First-principles data

Formula & Symmetry & System & Theory & Remark & Result & experiment \\
\hline
Li$_2$MgZnSb$_2$ & P$\bar{4}$m2, no. 115 & - & DSH & - & calculated lowest direct bandgap 1.520 eV & - \\
chalcopyrite ZnSiSb$_2$ & - & biaxial ε$_∥$ = +0.5%, (100) plane & DD-RSH-CAM & - & calculated lowest direct bandgap 1.180 eV & - \\
CuCdAlS$_3$ & Cm, no. 8 & - & DFT (PBEsol) & - & calculated lowest direct bandgap 0.717 eV & - \\
GaAl$_6$BN$_8$ & P$\bar{4}$m2, no. 115 & - & M06-HF & - & calculated lowest direct bandgap 9.970 eV & - \\
KAgSe & P4/nmm, no. 129 & - & hybrid DFT (HSE06) & - & calculated lowest direct bandgap 1.384 eV & - \\
CsCuS & Cmcm, no. 63 & uniaxial ε_[010] = +2.4%, ε$_⊥$ = 0 & LDA+SOC & - & calculated lowest direct bandgap 1.563 eV & - \\
MgZnO$_2$ & R3m, no. 160 & - & hybrid DFT (HSE06) & - & calculated lowest direct bandgap 3.259 eV & MgZnO2 (alloy, P63mc): band gap 4.5 eV (film) \\
ZnO & P42/mnm & - & hybrid DFT (HSE06) & - & calculated lowest direct bandgap 2.534 eV & ZnO (P63mc): band gap 3.3 eV (298 K) \\
anatase titanium dioxide & - & +0.8% uniaxial deformation along [001] & DFT (PBEsol) & - & calculated lowest direct bandgap 2.458 eV & unstrained TiO2 (anatase, I41/amd): smallest direct gap 3.5 eV \\
Cs$_2$Ca$_2$AsBi & P4mm, no. 99 & - & WC & - & calculated lowest direct bandgap 1.137 eV & - \\
ScGe$_2$GaSeS$_4$ & Cm, no. 8 & using the ScGe$_2$SbSeS$_4$ cell parameters & M05 & - & calculated lowest direct bandgap 2.075 eV & - \\
In$_5$AlAs$_6$ & P$\bar{4}$m2, no. 115 & using the In$_5$AlP$_6$ cell parameters & DFT (LDA) & - & calculated lowest direct bandgap 0.480 eV & - \\
YCuOSe & P4/nmm, no. 129 & at 5 GPa & hybrid DFT (HSE06) & - & calculated lowest direct bandgap 2.685 eV & YCuOSe (P4/nmm) at ambient pressure: optical gap 2.58 eV (polycrystal, bulk sample) \\
Cu$_2$MgSiO$_4$ & C2/m, no. 12 & - & optB88-vdW & - & calculated lowest direct bandgap 1.674 eV & - \\
In$_2$PBi & I$\bar{4}$2d, no. 122 & - & r²SCAN+SOC & doubtful: the gap is so narrow that the bands may be crossed or inverted & calculated lowest direct bandgap 0.066 eV & - \\
LuTeCl & P4/nmm, no. 129 & - & hybrid DFT (HSE06) & - & calculated lowest direct bandgap 1.353 eV; hole eff. mass (directional harmonic avg.) 0.333 m0 & - \\
Mg$_4$HgSe$_2$Te$_3$ & Imm2, no. 44 & using the Mg$_4$MnSe$_2$Te$_3$ cell parameters & DFT (PBEsol) & - & calculated lowest direct bandgap 1.180 eV & - \\
BaTiPb2O6 & P4mm & - & hybrid DFT (HSE06) & - & calculated lowest direct bandgap 2.407 eV & - \\
La$_3$LuAu$_4$O$_4$ & I4mm, no. 107 & - & hybrid DFT (HSE06) & doubtful: the gap is so narrow that the bands may be crossed or inverted & calculated lowest direct bandgap 0.111 eV & - \\
Sr$_2$BeP$_2$ & Cmc2$_1$, no. 36 & - & HSE12s & doubtful & calculated lowest direct bandgap 1.256 eV & - \\
RbZnP & P$\bar{6}$m2, no. 187 & - & DSH & - & calculated lowest direct bandgap 1.573 eV & - \\
AuAlSe$_2$ & I$\bar{4}$2d, no. 122 & - & HISS & - & calculated lowest direct bandgap 1.579 eV & - \\
Sr$_2$HfSe$_4$ & Pbam, no. 55 & - & DD-RSH-CAM & - & calculated lowest direct bandgap 2.224 eV & - \\
chalcopyrite zinc silicon arsenide & - & at 2 GPa & PBEsol+D3(BJ) & - & calculated lowest direct bandgap 1.021 eV & ZnSiAs2 (I-42d) at ambient pressure: smallest direct gap 2.13 eV (300 K, A transition, electroreflectance) \\
AgBC4N4 & P-43m & -3% uniaxial strain along [001] & DFT (r2SCAN) & - & calculated lowest direct bandgap 4.634 eV & - \\
α-tin monosulfide & Pnma, no. 62 & under biaxial strain of +2% in the (100) plane, other dimensions fixed & SCAN+rVV10 & - & calculated lowest direct bandgap 1.612 eV & unstrained SnS (orthorhombic, Pnma): smallest direct gap 1.3 eV (bulk) \\
wurtzite MgTe & P63mc & - & LDA (VWN) & - & calculated lowest direct bandgap 2.225 eV & band gap 3.49 eV (β, wurtzite, direct) \\
BeCd$_3$S$_2$Se$_2$ & R3m, no. 160 & under biaxial strain of +1% in the (10$\bar{1}$0) plane, other dimensions fixed & GW (G₀W₀@r²SCAN) & - & calculated lowest direct bandgap 1.835 eV & - \\
Sr$_3$Sc$_2$O$_5$S & P4/mmm, no. 123 & biaxial ε$_∥$ = +0.75%, (001) plane & M08-HX & - & calculated lowest direct bandgap 6.864 eV & - \\
lanthanum copper oxyselenide & P4/nmm, no. 129 & - & DFT (PBEsol) & - & calculated lowest direct bandgap 1.452 eV & band gap 2.82 eV (tetragonal, direct) \\
Cd$_3$Hg$_2$Se$_5$ & R3m, no. 160 & - & CAM-B3LYP+SOC & - & calculated lowest direct bandgap 2.741 eV & - \\
tellurium dioxide & P2$_1$2$_1$2$_1$, no. 19 & - & DFT (LDA) & - & calculated lowest direct bandgap 3.113 eV & TeO2 (alpha-TeO2 (paratellurite), P41212): smallest direct gap 3.79 eV (powder, diffuse reflectance spectroscopy) \\